First-principles data

When ordered HgAl1.5Ga0.5Se2 (#8) is calculated with mTASK (remark: doubtful), the mean electron mass is 0.47 m_e.

In experiments on MoTe2 (P63/mmc), the thermal conductivity is 2.5 W/(m K) (single crystal, along c, 300 K, TDTR) and the thermal conductivity is 19 W/(m K) (single crystal, in the basal plane, 300 K, beam-offset TDTR). We ran rVV10 on 3R-molybdenum ditelluride and found that its lowest optical phonon at the zone centre (negative if imaginary) is 111.9 cm⁻¹, its mean lattice thermal conductivity at 300 K is 14.02 W/(m K), its lattice thermal conductivity across the c axis at 300 K is 19.87 W/(m K) and its mean lattice thermal conductivity at 300 K with a single isotope of each element is 14.84 W/(m K).

When Cs3SeO4F (#215) (lattice parameters set to Cs3TeO4F values) is calculated with PBEsol (remark: doubtful: two programs disagree under PBEsol; without LO-TO splitting), the top optical phonon is 806 cm-1.

When InNbHf2C (#123) is calculated with PBEsol, the lowest optical phonon at the zone centre (negative if imaginary) is 116.4 cm⁻¹.

When IrNaS2 (#160) is calculated with HSE06, the theoretical smallest direct gap is 2.153 eV.

When ordered Hf0.5Ti0.5Ni2 (#216) is calculated with SCAN (remark: doubtful: it includes the strain energy of another functional's geometry), the energy of formation is -0.45 eV/atom.

When AlYSe3 (#160) (lattice parameters set to BiAlSe3 values) is calculated with DD-RSH-CAM, the theoretical smallest direct gap is 3.100 eV.

When PtIr5 (#123) is calculated with PBEsol, the density of states within about 0.2 eV of the Fermi level is 1.002 states/eV per atom, the shear modulus (Hill average) is 199.9 GPa, the Young's modulus (Hill average) is 507.5 GPa, the elastic constant C11 is 666.4 GPa, the elastic constant C12 is 185.7 GPa and the elastic constant C13 is 256.3 GPa.

When BaScF5 (P4/mmm) (on the lattice of BaYF5) is calculated with HSE06, the theoretical smallest direct gap is 6.778 eV.

When Mn3Nb2Ge (#166) is calculated with PBEsol, the transverse speed of sound in a polycrystal is 3.388 km/s and the elastic Debye temperature is 475.5 K.

We ran HSE06 on beta-Cu2HgI4 (I-42m) (-3% uniaxial strain along [001]) (remark: without LO-TO splitting) and found that its top optical phonon is 128 cm-1.

We ran PBEsol on Sc2ZnGeO6 (R3) (+1.8% shear strain between [11-20] and [1-100]) and found that its energy relative to the unstrained cell is 0.769 meV/atom and its shear stress is 1.274 GPa.